Computed values

MnFe11Pt2Pd2 in #38 (-2.4% biaxial strain in the (100) plane) was studied in DFT (PBEsol), where its density of states within about 0.4 eV of the Fermi energy equals 1.101 states/eV per atom, its spin polarization near the Fermi level equals -31.08 %, its max. atomic spin moment ms equals 3.135 μ_B, its strain energy Es equals 10.57 meV per atom and its direction-averaged in-plane stress σip (positive for tension) equals -5.894 GPa.
Within DFT (r2SCAN), YFeIn5 in #123 is found to have a compression modulus of 65 GPa.
Within DFT (PBEsol), Pb2Si2CGe3 in #35 is found to have a density of states within about 0.2 eV of the Fermi energy of 0.344 states/eV per atom.
Within HSE06+D3(BJ), C8H14O4 in #1 (at 2 GPa) (remark: doubtful) is found to have a me* of 6.38 m0.
C6H14P4O4Te2 in #2 was studied in HSE06+D3(BJ), where its calculated Eg equals 1.13 eV.
Within SCAN, K2Li2HfS4 in #12 (on the lattice of K2Li2HfSe4) (remark: doubtful) is found to have a me* of 0.62 m0.
Within r2SCAN+D3(BJ), C3H6NSb in #15 is found to have a frequency of the lowest Γ-point optical mode (negative values denote imaginary frequencies) of 23.00 1/cm.
Au2InSn in R-3m was studied in MACE-MPA-0 (machine-learned potential) (remark: doubtful: it relaxed to a cell whose proportions differ from the given one's by over 8%), where its ΔEf equals -0.16 eV/atom.
Within DFT (PBEsol), NbVCo6 in P-6m2 is found to have a density of states within about 0.2 eV of the Fermi energy of 0.934 states/eV per atom.
Pb4MgS3Se2 in #107 was studied in hybrid DFT (HSE06) (remark: doubtful: the cell's symmetry or starting geometry may have kept it from a lower structure), where its average nearest-neighbor distance equals 2.753 angstrom.
Nb3Se4 in P63/m was studied in r2SCAN+SOC, where its density of states within about 0.4 eV of the Fermi energy equals 0.421 states/eV per atom.
RuRh8 in I4/mmm (+2% biaxial strain in the (001) plane) was studied in DFT (r2SCAN) (remark: doubtful), where its strain energy Es equals 15.12 meV per atom.
BaSrTl2I6 in #146 (+4.5% uniaxial strain along [0001], other dimensions held) was studied in DFT (r2SCAN), where its calculated minimum vertical band gap equals 3.943 eV.
RbMgAgTe2 in Cmme was studied in DD-r2SCANH, where its calculated Eg equals 3.52 eV.
CuTiO3 in #2 was studied in PBEsol+DMFT, where its maximum long-time d-shell magnetic moment in the paramagnetic phase equals 0.833 μ_B and its largest instantaneous d-shell magnetic moment equals 0.937 μ_B.
Mg3Zn3Se5Te in P3m1 was studied in Hartree-Fock, where its calculated Eg equals 7.87 eV.
Within MGGAC, Ti3Co5Al2 in #123 is found to have a net magnetic moment μ of 0.33 μB per atom.
Within r2SCAN+rVV10, Pd2VMo2Se10 in P-3m1 is found to have a density of states within about 0.4 eV of the Fermi energy of 0.575 states/eV per atom, a spin polarization near the Fermi level of 21.29 % and a max. atomic spin moment ms of 1.528 μ_B.
KBa2O6I in #225 was studied in hybrid DFT (HSE06), where its atomic volume equals 16.1 Å³ per atom.
Within PET-OMat-S+D3(BJ) (machine-learned potential), LiCaH3 in #221 is found to have a Voigt–Reuss–Hill shear modulus of 61.04 GPa, a Hill Young's modulus EH of 131.6 GPa, an elastic tensor component C11 of 139.3 GPa, an elastic tensor component C12 of 8.19 GPa, an elastic tensor component C44 of 58.21 GPa and a VRH Poisson's ratio of 0.077.
Within r2SCAN+D3(BJ), TlGaCl6 in #5 is found to have a strong-absorption edge at α = 10 × 10⁴ cm⁻¹ of 3.212 eV, a reflectivity at 589 nm of 12.76 %, a refractive index at 589 nm of 2.112, an extinction coefficient at 589 nm of 0.000, a refractive index at 193 nm of 1.745 and an extinction coefficient at 193 nm of 0.474.
Y3ScGa4O12 in Pm (on the lattice of Y3ScAl4O12) was studied in r2SCAN+D3(BJ), where its calculated Eg equals 5.56 eV.
Within PET-MAD-S 1.6 (machine-learned potential), Zn3P2 in R-3c is found to have an atomic volume of 17.3 Å³ per atom. As measured, Zn3P2 (P42/nmc) has a volume of 18.59 Å³/atom (diffraction).
CaCu6As2 in #123 was studied in SevenNet-0 (machine-learned potential), where its atomic volume equals 16.0 Å³ per atom.